First-principles data

1. zinc-blende HgSe (F-43m), -1% biaxial strain in the (110) plane: PET-OMat-S (machine-learned potential) atomic volume 30.5 Å3/atom [observed: unstrained HgSe (F-43m): volume 28.15 Å³/atom (diffraction)]